CaAg (No. 63), (001) slab, film thickness 9.4 Å by r²SCAN+rVV10 (remark: doubtful: it includes the strain energy of another functional's geometry) -> surface energy 0.84 J/m2
BN (No. 187), nanosheet, 2-layer by SCAN (remark: doubtful) -> ionization energy 6.11 eV
Mo₃SeS₅ (No. 8) by MACE-MPA-0+D3(BJ) (machine-learned potential) (remark: without LO-TO splitting) -> top optical phonon 470 cm-1
VTaO4 (Cmmm), (100) surface, 13.2 Å film by DFT-LDA -> net moment 0.30 μB/atom
ordered AlP₀.₂₅As₀.₇₅ (No. 38), point defect Sb_As (site 2 of 2), 1 of 12 replaced by GGA-PBEsol -> lattice constant a 4.002 Å, lattice constant b 8.014 Å, lattice constant c 11.31 Å, mean distance from the doped site to its 4 nearest neighbours 2.594 Å, change in volume per atom 1.530 %
CoNiSi4 (R-3m), neutral Co-on-Si antisite (10-fold site), 24-atom cell, from the pure elements by PET-OMat-S (machine-learned potential) -> defect formation energy 0.92 eV
Li₃AgCl₄ (No. 221) by PW91 -> energy of mixing from LiCl and AgCl in the Fm-3m structure 30.16 meV/atom
ordered Zr₀.₅Ti₀.₅N (No. 166) by TPSS -> density of states within about 0.4 eV of the Fermi level 0.409 states/eV per atom
Ni3Fe (I4/mmm) by GGA-PBE -> density of states within about 0.2 eV of the Fermi level 1.013 states/eV per atom, mean Fermi velocity 2.383 10⁵ m/s, spin polarisation near the Fermi level -68.25 %, largest spin moment on one atom 2.839 μB; vs measured: Fe0.25Ni0.75 (Pm-3m): ordered moment 3.1 μB (single crystal, for Fe, 300 K, atomically ordered, neutron scattering)
CrFeO₃ (No. 148), point defect Ti_Cr, 1 of 8 replaced by GGA-PBEsol -> lattice constant a 4.956 Å, lattice constant c 13.62 Å, mean distance from the doped site to its 6 nearest neighbours 1.970 Å, change in volume per atom 0.629 %
4Ha-NbSe₂, nanosheet, 5-layer by GGA-PBEsol -> density of states within about 0.2 eV of the Fermi level 0.846 states/eV per atom
Sb₂InP₃ (No. 187), (112̄0) slab, film thickness 4.6 Å by GGA-PBEsol -> mean distance to the nearest neighbour 2.567 Å, distance between the film's outermost nuclei 2.907 Å, shortest distance between two atoms 2.567 Å
Si3Ge2C3 (Fmm2) by MS2 (remark: doubtful: it includes the strain energy of another functional's geometry) -> energy of formation 0.31 eV/atom
SnGe₇Se₅Te₂S (No. 6) by DFT-LDA -> mean electron mass 0.22 m_e
TiCu, (112̄0) surface slab, t ≈ 8 Å, outermost Ti atoms replaced with Nb by GGA-PBE -> theoretical band gap 0.00 eV
Ca₂OsH₆ (No. 225), (111) slab, film thickness 8.3 Å by GGA-PBE -> electron affinity 1.22 eV
ThSb (No. 225), (001) slab, film thickness 12.6 Å by r²SCAN+rVV10 -> surface energy 0.82 J/m2
γ-Si3N4 (Fd-3m), Al substituting for Si (6-fold site), 1 in 12 by AM05 (remark: doubtful) -> net spin moment of the cell 0.492 μB, largest spin moment on one atom 0.060 μB
InSn (Cmme), (010) surface, 6.9 Å film by r²SCAN (remark: doubtful) -> density of states within about 0.2 eV of the Fermi level 0.365 states/eV per atom
Nb (Im-3m) by PET-MAD-S 1.6 (machine-learned potential) -> volume 18.2 Å³/atom; vs measured: volume 17.98 Å³/atom (diffraction)
ordered WS₁.₅Te₀.₅ (No. 31), nanosheet, 1-layer-thick film by HSE06@PBE (remark: doubtful) -> electron affinity 2.90 eV
ordered Sn₀.₀₆₂₅Ge₀.₀₆₂₅Si₀.₈₇₅ (No. 111), neutral point defect Snᵢ, 32-atom host supercell, chemical potentials taken from the elemental phases by r²SCAN (remark: doubtful: it includes the strain energy of another functional's geometry) -> defect formation energy 4.67 eV
Zr₂SnPtS₈ (No. 12) by r²SCAN+D3(BJ) -> mean electron mass 0.53 m_e
Hg2ZnTeS2 (Cm), neutral Te-on-Zn antisite, 30-atom cell by r²SCAN -> largest shift of a host atom 0.576 Å